[SevenNet-l3i5+D3(BJ) (machine-learned potential)] LiNbO3 (P4mm): atomic volume = 12.9 A^3/atom; vs expt.: LiNbO3 (R3c): volume = 10.63 Å³/atom (293 K, diffraction)
[HSE06@PBE] CsF6RbZr (P-3m1, #164), -0.75% [1-100] uniaxial strain: computed lowest direct bandgap = 9.570 eV
[DFT (PBE)] Co2InLu2 (P4/mbm, #127): computed band gap on the k-point mesh, which may exceed the true gap (0 if below 0.1 eV) = 0.00 eV
[r2SCAN meta-GGA] tetratantalum hafnium pentacarbide (Immm, #71), uniaxially strained by +1% along [001], zero transverse strain: density of electronic states g(E) within roughly 0.2 eV on either side of the Fermi level = 0.256 states/eV per atom, strain energy per atom = 2.103 meV per atom, uniaxial stress (tension positive) = 5.899 GPa